Computed values

formula	space group	system	method	result	observed
Cs2Ba(SeO3)2	R-3m	-	DFT-r2SCAN	density 4.54 g/cm³; energy above competing phases 35 meV/atom; cohesive energy 4.09 eV/atom	-
Sc3PtGe3	C2/m	-	DFT-r2SCAN	shear modulus 58 GPa; Young's modulus 149 GPa	-
FeSbO3	Pnma	-	r2SCAN+U	density 6.36 g/cm³; energy above competing phases 184 meV/atom	-
CaCTeO5	Pbca	-	DFT-r2SCAN	volume 12.8 Å³ per atom	volume = 12.92 Å³/atom (diffraction)
Ta3Fe8Ga	P3m1	-	DFT-r2SCAN	volume 13.2 Å³ per atom	-
Sr2Al3Si	Pmm2	(010) surface plane	DFT-r2SCAN	work function 2.94 eV	-
Co2TaGa	Fm-3m	-	r2SCAN+DMFT at 600 K with a fixed double counting, paramagnetic	paramagnet's gap by DMFT 0.0 eV; instantaneous local moment by DMFT 1.424 μB; lasting local moment by DMFT 0.42 μB	-
CsLi2(OH)3	P21/m	-	DFT-HSE06	magnetic moment 0.00 μB per atom	-